DFT results

When TlGaTe2 [I-42d] is calculated with r²SCAN+rVV10, the magnetic moment per atom is 0.00 μB per atom.
When Sc8ThN9 [I4/mmm] is calculated with r²SCAN, the magnetic moment per atom is 0.00 μB per atom.
When BaHf6N9 [R-3] (temperature: 1200) is calculated with PET-MAD, by classical dynamics at 300 K, the αL(300 K) from MD with a universal MLIP is 8.8 ppm/°C.
We ran r²SCAN on Ba2Ca3C3P2 [Pnma] and found that its G-modulus is 21 GPa and its tensile modulus is 55 GPa.
When the (01-12) surface of AlVO4 [P3121] is calculated with r²SCAN, the surface formation energy is 0.76 J m⁻².
When beta1-Ni3Si (221) (no spin) is calculated with r²SCAN, the surface formation energy is 2.41 J m⁻².
We ran r²SCAN on Li3LaN2 (101) [I-42d] (remark: perhaps lowered by a distortion) and found that its surface formation energy is 0.37 J m⁻².
We ran HSE on ordered Ga0.5Al0.5Sb [P-4m2] and found that its calculated minimum direct band gap is 1.26 eV and its calculated SOC-corrected band gap is 0.87 eV.
We ran HSE on K2BeF4 [Pnma] and found that its calculated minimum direct band gap is 9.45 eV.
When SrLa3AlN3 [I4mm] is calculated with r²SCAN (remark: the magnetic order is undecided), the maximum magnetic moment on an individual atom is 0.05 Bohr magnetons, the spontaneous magnetization is 0.04 T and the abs(P(EF)) is 4 %.
When Mg2Co3Ge [P6_3/mmc] is calculated with r²SCAN, the mean atomic volume is 13.8 Å³ per atom.
We ran r²SCAN+rVV10 on CsNaLiSb [P-3m1] and found that its G-modulus is 11 GPa and its tensile modulus is 26 GPa.
We ran r²SCAN0 on PtAl7F24 [P-1] and found that its mean atomic volume is 10.8 Å³ per atom.
We ran r²SCAN+rVV10 on SrMgIr [P4/nmm] and found that its mean atomic volume is 23.0 Å³ per atom.
We ran r²SCAN on Zr9GeTe15 [P3m1] and found that its magnetic moment per atom is 0.00 μB per atom.
When Na3C2As [R-3m] is calculated with r²SCAN, the formation energy from the elements is -0.34 eV atom⁻¹.
When CaDyCo2Si2 [P4/nmm] is calculated with r²SCAN, the theoretical density is 5.86 g/cm3, the energy above the convex hull of competing phases is 46 meV per atom and the D(EF) is 0.48 per eV per atom.
We ran r²SCAN on full-Heusler Fe2TaGa and found that its theoretical density is 11.30 g/cm3, its cohesive energy is 5.18 eV atom⁻¹ and its D(EF) is 0.399 per eV per atom.
We ran HSE on RbLiO [P4/nmm] and found that its mean atomic volume is 17.0 Å³ per atom. Measurements on RbLiO (Pnma) find a volume of 17.11 Å³/atom (diffraction).
When YAl3C3 [P6_3/mmc] is calculated with r²SCAN, the theoretical density is 3.91 g/cm3 and the cohesive energy is 5.83 eV atom⁻¹.
We ran r²SCAN+rVV10 on LiAgSiS3 [C222_1] and found that its G-modulus is 16 GPa and its tensile modulus is 43 GPa.
We ran r²SCAN on Ni2Th7O12 [P-3m1] and found that its G-modulus is 75 GPa and its tensile modulus is 198 GPa.
When TiMnSn4 [P6_222] is calculated with r²SCAN, the theoretical density is 7.33 g/cm3, the energy above the convex hull of competing phases is 36 meV per atom, the cohesive energy is 3.60 eV atom⁻¹ and the D(EF) is 0.43 per eV per atom.
When Ti4GaN2 [Cmcm] is calculated with r²SCAN, the B0 is 195 GPa.